DFT results

Crystal  Space group  Case  Functional  Remark  Result  experiment
ε-trinickel nitride  -  +2.4% (10-10) biaxial strain, out-of-plane dimension fixed  PET-OMAD-S (machine-learned potential)  without LO-TO splitting  highest zone-center phonon frequency 600 cm⁻¹  -
InLuSe2  Cm  -  GGA-PBEsol  doubtful: it relaxed to a cell whose proportions differ from the given one's by over 8%  elastic constant C33 91.42 GPa; elastic constant C44 22.53 GPa; Poisson's ratio (Hill average) 0.267; longitudinal speed of sound in a polycrystal 3.251 km/s; transverse speed of sound in a polycrystal 1.832 km/s; elastic Debye temperature 204.2 K  -
Hg3MgSe3Te  Pmm2  -  TPSS  -  volume 31.1 Å³ per atom  -
WMoO4  R3m  -  HSE06 hybrid DFT  -  calculated smallest direct gap 2.008 eV  -
Cu2NbZr  P4mm  -  DFT-LDA  -  formation energy 0.02 eV per atom  -
GaInN2  P3m1  under 6 GPa  B1WC  -  calculated smallest direct gap 1.601 eV  In0.5Ga0.5N (alloy, wurtzite, P63mc): band gap = 1.75 eV (film, 295 K, optical absorption)
B3V  R-3m  -  r2SCAN+SOC  -  density of states within about 0.2 eV of the Fermi level 0.342 states/eV per atom  -
cubic perovskite strontium ferrate(IV)  Pm-3m  -  GGA-PBEsol  -  volume 10.8 Å³ per atom  -
HfNbS2Te2  P3m1  -  rVV10  -  formation energy -0.94 eV per atom  -
copper monoselenide (CuSe)  Pmmn  -  OFR2  -  density of states within about 0.2 eV of the Fermi level 0.485 states/eV per atom  -
InGa3P4  P3m1  -  r2SCAN meta-GGA  doubtful  lattice thermal conductivity along the c axis at 300 K 36.84 W/(m K)  -
BiF12MgSb  P1  +1.5% (001) biaxial strain  r2SCAN+D3(BJ)  -  volume 13.5 Å³ per atom  -